GLLB-SC gives an isolated sheet of MoSe₂ (molybdenum diselenide) a computed Eg (direct) of 1.988 eV.
PBE+D3(BJ) gives MoVS2Te2 (space group P3m1) (+1.5% uniaxial strain along [1-100]) a total magnetic moment per atom of 0.12 μB/atom.
DFT (r2SCAN) predicts that Ag₂Cu₃NiSn₂ (space group R3m, #160) (at 3 GPa) has a volume of 15.1 Å³ per atom.
PET-OMat-S (machine-learned potential) predicts that MnFePd₃Ni₃ (space group Pmm2, #25) has a shear modulus (VRH average) of 75.49 GPa and a polycrystalline Young's modulus (Hill) of 194.1 GPa.
DFT-PBE predicts that MoSSe (space group P3m1, #156) (remark: doubtful: it includes the strain energy of another functional's geometry) has a formation enthalpy of -0.77 eV/atom.
PET-MAD-S 1.6 (machine-learned potential) predicts that TiVGe₂Si₂ (space group C2, #5) (+1.2% [010]/[100] shear strain) has an elastic strain energy of 0.689 meV atom⁻¹ and a σ_shear of 1.309 GPa.
DFT-PBEsol gives Hf₂Ti₂NbN₅ (space group I4mm, #107) a DOS near EF (about ±0.2 eV) of 0.349 states/eV per atom.
DFT-PBEsol gives YGaAlN₃ (space group Imm2, #44) (at 4 GPa) a volume of 10.7 Å³ per atom.
PBE+U predicts that Na₈Cu₃V₂O₁₀ (space group Cm, #8) has a cell parameter a of 9.264 angstrom, a unit-cell parameter b of 14.02 angstrom, a cell parameter along the c axis of 5.655 angstrom and a cell angle beta (conventional cell) of 114.0 °.
rev-vdW-DF2 predicts that PbGeSSe (space group Pm) has a formation enthalpy of -0.42 eV/atom.
vdW-DF2 gives Au8S (space group F-43m) (at 2 GPa) a DOS near EF (about ±0.2 eV) of 0.134 states/eV per atom.
DFT (r2SCAN) gives CaV₂O₆ (calcium metavanadate) (space group Fm-3m, #225) a formation enthalpy of -2.66 eV/atom. As measured, CaV2O6 (C2/m) has a formation enthalpy of -2329 kJ/mol (298 K, Kubaschewski's thermochemical tables).